formula, space group, case, experimental value, theory, remark, result
Mo2W2S3Se5, #156, -, -, GFN1-xTB (tight binding), -, calculated widest band gap in the vicinity of the Fermi level 0.902 eV; calculated E_gap (HOMO-LUMO) 0.902 eV
Ta3MnLi2O8, #160, -, -, r2SCAN, -, calculated VBM–CBM gap 0.00 eV
ordered Ga0.6Al0.4As (010), #8, film 6.0 angstroms in thickness, -, HSE06@PBE, -, ionisation energy 5.53 eV
ZnO (zinc oxide), #136, "(110) face, film 17.6 angstroms in thickness", -, MACE-MPA-0 (machine-learned potential), -, surface energy per unit area 0.88 J m-2
Si3GeSn2, #156, "point defect P_Sn (next to 4 Si), 12.5% P doping", -, PBE, -, lattice constant a 4.145 Å; unit cell dimension c 10.10 Å; average nearest-neighbor distance at the 4-coordinate dopant site 2.393 Å; relative change in volume per atom -3.192 %
BN (boron nitride), #187, "atomically thin sheet, 1 layer thick", "BN (P-6m2): optical gap 5.83 eV (film, 1 layer, UV-vis absorption)", rev-vdW-DF2, -, calculated VBM–CBM gap 4.29 eV
Ga2InSbAs2 (11-20), #156, film 6.4 angstroms in thickness, -, PBE, -, conduction band minimum below the vacuum level 4.49 eV
AlSc3 (0001), #194, film 9.9 angstroms in thickness, -, r2SCAN, -, surface energy per unit area 1.36 J m-2
ZrSeTe, #164, "atomically thin sheet, 1 layer thick", -, PBE+D2, -, D(E) averaged from about 0.2 eV below to about 0.2 eV above E_F 0.263 states/eV per atom
FePdAs2Se2, P21, "(100) surface, 5.8 Å film", -, PBEsol, doubtful, surface energy per unit area 0.93 J m-2
Mg3Hg2S4Se, #160, -, -, RPBE, -, calculated lowest direct bandgap 0.429 eV
HgZnCd3SeTe4, #21, -, -, r2SCAN+D4, doubtful: it includes the strain energy of another functional's geometry, ΔE_f -0.50 eV/atom
TaTiSi4 (010), #38, film 7.1 angstroms in thickness, -, PBEsol, -, work function φ 4.70 eV
orthorhombic perovskite sodium magnesium fluoride (001), -, film 5.3 angstroms in thickness, -, PBEsol, -, surface energy per unit area 0.63 J m-2
GaAlNAs, P3m1, "(11-20) surface, 8.8 Å film", -, LDA, -, ionisation energy 4.71 eV
SnZrSr2O6, #225, -, -, AM05, -, V/N 13.7 Å^3/atom
MoSTe, -, "Sb substituting for Te in a sheet, 1 in 12", -, r2SCAN, -, calculated widest band gap in the vicinity of the Fermi level 0.894 eV; calculated E_gap (HOMO-LUMO) 0.000 eV
B12GeC2, #8, -, -, PBEsol, doubtful: the cell and its end members may not have kept one structure, mixing enthalpy with respect to Cm B4C and Cm B4Ge -37.42 meV/atom
Al4Li5, #164, -, -, PBE, without LO-TO splitting, highest Γ-point phonon frequency 388 cm-1
ZnMg5O6, #187, "neutral point defect V_O (site 1 of 4), 36 atoms per supercell", -, HSE06@PBE, -, calculated widest band gap in the vicinity of the Fermi level 2.397 eV; calculated E_gap (HOMO-LUMO) 1.589 eV
Ba4RbCs3I12, #6, -, -, vdW-DF-C09, doubtful: it includes the strain energy of another functional's geometry, mixing enthalpy with respect to Pnma CsBaI3 and Pnma RbBaI3 0.424 meV/atom
BiAgAsI (11-20), #160, film 12.5 angstroms in thickness, -, PBE, "doubtful: the cells may differ in a second way, such as a distortion that only some of them made, so their differences needn't come from the stated change", surface energy per unit area 0.05 J m-2
Cd3Sc, -, "(0001) slab, thickness ~10 Å, Mg replacing the outermost Cd atoms", -, PBEsol, doubtful, D(E) averaged from about 0.2 eV below to about 0.2 eV above E_F 0.746 states/eV per atom
MoW3Se4TeS3, #6, -, -, PET-OMat-S+D3(BJ) (machine-learned potential), -, arithmetic mean of the Voigt and Reuss shear moduli 37.56 GPa; polycrystalline Young's modulus (Hill) 92.41 GPa; largest normal-mode wavenumber at the simulation cell's Brillouin-zone center 406.3 cm-1; mixing enthalpy with respect to Pm W3MoSe4Te4 and Pm W3MoSe4S4 4.168 meV/atom; ν_H 0.230